DFT results

Calculations on CdHg3Te5Zn (space group R3m, No. 160) with GGA-PBEsol yield a computed band gap of 0.0 eV.
Calculations on Ag3Cu2Sn (space group Cmmm, No. 65) with HSE yield a computed band gap of 0.0 eV.
With vdW-DF2, we obtain for CoAu7 (space group I4/mmm) (on the lattice of CoPd7) a computed band gap of 0.0 eV.
With r2SCAN+rVV10, we obtain for HfRh5 (space group Cmmm, No. 65) a computed band gap of 0.0 eV.
With GW (G0W0 from r2SCAN), we obtain for AsS (space group C2/c) (at 4.5 GPa) a computed band gap of 1.5 eV. In experiments on AsS (P21/c) at ambient pressure, the band gap is 2.4 eV (single crystal, photoconductivity threshold).
With DFT-LDA, we obtain for AgCu6Ni (space group P2/m, No. 10) a computed band gap of 0.0 eV.
Calculations on AuMgZr (space group P4/nmm, No. 129) with HISS yield a computed band gap of 0.0 eV.
Calculations on Al3InLa4O12 (space group P-1, No. 2) with HSE yield a computed band gap of 5.8 eV.
Calculations on MoPtSe6Sn (space group P3m1, No. 156) with HSE yield a computed band gap of 0.0 eV.
Calculations on Al4Ga3InN8 (space group P3m1, No. 156) (pressure: 6 GPa) with GGA-PBEsol yield a computed band gap of 1.4 eV.
With PBEsol+D3(BJ), we obtain for AgLi2Na2Rb3Te4 (space group Fmm2, No. 42) a computed band gap of 0.9 eV.
Calculations on K2LiTiCl6 (space group P-3m1) with r²SCAN yield a computed band gap of 0.6 eV.
Calculations on Cd6Hg2S7Se (space group P3m1, No. 156) with SCAN yield a computed band gap of 0.6 eV.
Calculations on CuGe2Rb (space group P4_2/mmc, No. 131) with r²SCAN (remark: doubtful: two programs disagree under PBEsol) yield a computed band gap of 0.5 eV.
With SOGGA11, we obtain for Ge2Pd2Y (space group P4/nmm, No. 129) a computed band gap of 0.0 eV.
With r²SCAN, we obtain for Zn2Ge2PAs3 (space group P1) (+1% uniaxial strain along [100]) a computed band gap of 0.0 eV.
Calculations on orthorhombic molybdenum hexafluoride (+0.75% uniaxial deformation along [001]) with HSE06+D3(BJ) yield a computed band gap of 5.8 eV.
With GGA-PBEsol, we obtain for ZrAu2Al (space group P63/mmc) (-2.4% biaxial strain in the (0001) plane, other dimensions held) a computed band gap of 0.0 eV.
With HSE, we obtain for C3CrTiW (space group P-6m2, No. 187) (ordering with P-6m2 symmetry, 14% of pairs unlike) a computed band gap of 0.0 eV.
With DD-RSH-CAM, we obtain for BaBrS (space group C2/m, No. 12) a computed band gap of 3.8 eV.
Calculations on Hf3Ir2Ru4Ti3 (space group P4/mmm, No. 123) with HSEsol yield a computed band gap of 0.0 eV.
Calculations on SSn3 (space group Pmm2, No. 25) (+3% biaxial strain parallel to (001), zero out-of-plane strain) with GGA-PBEsol yield a computed band gap of 0.0 eV.
Calculations on Ag6HfMg3Ti2 (space group Cmmm, No. 65) (-2% uniaxial deformation along [100]) with GGA-PBEsol yield a computed band gap of 0.0 eV.
With HSE, we obtain for Ge2RuTa2 (space group P4/mbm, No. 127) (lattice fixed to that of Hf2RuGe2) a computed band gap of 0.0 eV.
Calculations on AsBCaO5 (space group P3_121, No. 152) with r2SCAN0 yield a computed band gap of 6.3 eV.
Calculations on Li10O9Zn4 (space group P4_2/nmc, No. 137) with DD-RSH-CAM yield a computed band gap of 6.2 eV.
With DD-r2SCANH, we obtain for C6H8Tl2O4 (space group P-1, No. 2) a computed band gap of 5.2 eV.
With HSE06+D3, we obtain for C6H7N3OS (space group P2_1/c, No. 14) (pressure: 3 GPa) a computed band gap of 3.2 eV.
Calculations on Mo3Cr2 (space group P4/mmm) with BLYP yield a computed band gap of 0.0 eV.
With HSE, we obtain for 3R-CCuNS (-0.8% uniaxial deformation along [11-20]) a computed band gap of 3.6 eV. Measurements on unstrained CCuNS (beta, hexagonal (rhombohedral), R3m) find a band gap of 3.6 eV (powder, UV-visible absorption).
With AM05, we obtain for Mn2NiPd3 (space group C2/m, No. 12) (-2.4% uniaxial deformation along [010]) a computed band gap of 0.0 eV.
With GGA-PBEsol, we obtain for C11b PdTi2 (shear strain of +2.25% between the [100] and [001] directions) a computed band gap of 0.0 eV.